Calculated properties

| compound | space group | case | experimental value | functional | remark | result |
|---|---|---|---|---|---|---|
| GeI2 | P63mc | on the lattice of GeAt2 | - | DFT-LDA | - | mean electron effective mass 0.29 electron masses |
| IBr₃ | No. 2 | - | - | r2SCAN+D3(BJ) | - | hole mass (harmonic mean over directions) 1.785 m_e |
| ZrPt4Au4 | I4/mmm | - | - | PET-OMat-S (machine-learned potential) | - | shear modulus (Hill average) 44.86 GPa; Young's modulus (Hill average) 124.4 GPa; elastic constant C11 252.3 GPa; elastic constant C12 146.0 GPa; elastic constant C13 160.8 GPa; elastic constant C33 215.5 GPa |
| TiFe₃Al₂ | No. 123 | (001) biaxial strain, ε = -1.2% | - | AM05 | - | density of states within about 0.2 eV of the Fermi level 0.983 states/eV per atom; spin polarisation near the Fermi level -51.68 %; largest spin moment on one atom 0.925 μB |
| Co2Ru2NiAg | Amm2 | - | - | SevenNet-0 (machine-learned potential) | - | formation energy 0.30 eV per atom |
| CsZnCoH₆ | No. 149 | - | - | r2SCAN meta-GGA | - | formation energy -0.16 eV per atom |
| Fe3Si | Fm-3m | -1.2% uniaxial strain along [001] | unstrained Fe3Si (Fm-3m): band gap 0 eV (metallic, no gap) | HSE06 hybrid DFT | - | calculated band gap 0.00 eV |
| In₆GaP₂Sb₅ | No. 160 | - | - | vdW-DF2 | doubtful: it includes the strain energy of another functional's geometry | formation energy -0.04 eV per atom |
| Nb₃Co₂NiSi₃ | No. 156 | +2% strain applied along the [0001] axis | - | r2SCAN meta-GGA | - | volume 15.2 Å³ per atom |
| BAl₂N₂As | No. 156 | - | - | PET-OMAD-S (machine-learned potential) | - | bulk modulus 161 GPa |
| WMoCo | No. 44 | - | - | DFT (PBEsol) | without LO-TO splitting | highest zone-center phonon frequency 198 cm⁻¹ |
| scheelite-type LuVO₄ | No. 88 | (110) biaxial strain, ε = -3.6% | unstrained LuVO4 (I41/amd): band gap 3.79 eV (normal-incidence reflectance maximum) | r2SCAN meta-GGA | - | calculated smallest direct gap 2.685 eV |